Computed values

According to r²SCAN, Pt4Co2Pd2Fe (Cm, No. 8) (lattice parameters set to FeCu2Co2Pt4 values) has a mean nearest-neighbour distance of 2.608 Å and a mean Pd-site bond distance (CN = 12) of 2.670 Å. According to PBEsol, In2Pt5Sc (I4/mmm, No. 139) has an atomic volume of 16 Å³ per atom. According to HSE06, V3B2 (P4/mbm, No. 127) has a theoretical bandgap energy of 0.0 eV. As measured, it has a band gap of 0 eV (metallic, no gap). According to r²SCAN, TaGe (P6_3/mmc, No. 194) has an E_f of -0.1 eV/atom. At the HISS level, CoCdC4N4Se4 (I-4, No. 82) shows a hole effective mass (harmonic mean over directions) of 2.200 m₀ and a maximum local spin moment of 2.536 μ_B. At the PBEsol level, InAl2Co4Mn (Pmmm, No. 47) shows a net magnetization of 0.6 μB/atom. According to HSE06, Be2Ag4SiGeS8 (Amm2) has a theoretical bandgap energy of 2.1 eV. According to LDA, delafossite AlAgO2 (R-3m, No. 166) ([1-100] axis strained uniaxially by -2.4%) has a theoretical minimum direct band gap of 2.742 eV. At the PBEsol level, PbLi2Dy (Fm-3m, No. 225) shows a mean magnitude of the group velocity on the Fermi surface of 0.758 10⁵ m/s, a degree of spin polarisation around EF of -83.65 % and a maximum local spin moment of 4.510 μ_B. According to r²SCAN, NbCo4Ge6 (I-42m) has an atomic volume of 14 Å³ per atom. According to LDA, MnRuGe (P63/mmc) has an E_f of -0.1 eV/atom. At the revTPSS level, Ge7Si (P-4m2) shows a theoretical bandgap energy of 0.3 eV. According to HLE17, IrAg7 (Fm-3m) (at 12 GPa) has a theoretical bandgap energy of 0.0 eV. At the HSE06+D3 level, C10H6Se2 (P-1, No. 2) (at 0.5 GPa) shows a lattice parameter a of 5.656 Å, a b-axis lattice constant of 7.755 Å, a c lattice constant of 9.916 Å, a D_calc of 2.249 g/cc, a mean nearest-neighbour distance of 1.237 Å and a mean Se-site bond distance (CN = 2) of 1.873 Å. At the PBEsol level, Ga2CuSc (Cmcm, No. 63) (remark: without LO-TO splitting) shows an ω_max(Γ) of 253 cm⁻¹. According to PBEsol, GaMg (C2/m, No. 12) ([001] axis strained uniaxially by +1.6%) has an atomic volume of 19 Å³ per atom. In the lab, unstrained GaMg (I41/a) shows a volume of 19.16 Å³/atom (diffraction).